[DFT (PBEsol)] alpha-HGaO2: unit-cell edge length a = 9.800 angstrom, cell length b = 2.975 angstrom, c lattice constant = 4.472 angstrom, D_calc = 5.232 g/cm³, mean NN distance = 1.387 angstrom [experimental value: a = 9.791, b = 2.973, c = 4.517 Å (293 K, diffraction, on the paper's own axes), density 5.23 g/cm³ (orthorhombic, 298 K)]
[PET-MAD-S 1.6 (machine-learned potential)] B20 CoSi, under biaxial strain of -3% in the (001) plane: E_strain = 25.66 meV atom⁻¹, average in-plane stress (tensile positive) = -13.75 GPa
[DFT (r2SCAN)] monoclinic HfNbTi2O8 [Cm], under biaxial strain of +1.5% in the (001) plane (remark: doubtful): density of electronic states g(E) within roughly 0.4 eV on either side of the Fermi level = 0.348 states/eV per atom
[HSE06@PBE] AlB3N4 [Pmm2], at 4 GPa: theoretical VBM–CBM gap = 3.46 eV
[DFT (LDA)] orthorhombic WIrO4 [Cmmm], -1.6% uniaxial strain parallel to [010]: density of electronic states g(E) within roughly 0.2 eV on either side of the Fermi level = 0.278 states/eV per atom, E_strain = 4.244 meV atom⁻¹, uniaxial stress (tension positive) = -6.833 GPa
[DFT (PBE)] monoclinic Sn2Si4C5Ge [Pm], +1% uniaxial strain parallel to [100]: volume = 14.0 Å3/atom
[LAK] monoclinic NbCr2MoP4 [Pm], P = 6 GPa: theoretical VBM–CBM gap = 0.00 eV
[MACE-MPA-0 (machine-learned potential)] monoclinic Th2P2SeS [P21/m], P = 1 GPa: volume = 21.9 Å3/atom